Computed values

At the DFT (PBEsol) level, cubic BaSrFeBiO6 [F-43m, #216] (remark: not the ground state) shows a volume per atom of 13.7 A^3/atom. At the rSCAN level, rock-salt ScN [Fm-3m, #225] shows a volume per atom of 11.4 A^3/atom. In experiments on it, the volume is 10.94 Å³/atom (diffraction). At the DFT (PBE) level, rhombohedral ordered Ge0.4Si0.6 [R3m, #160] shows a volume per atom of 21.6 A^3/atom. According to rVV10, trigonal NbWTa2S3Te3Se2 [P3m1, #156] ((0001) biaxial strain, ε = -2%) has a volume per atom of 22.5 A^3/atom.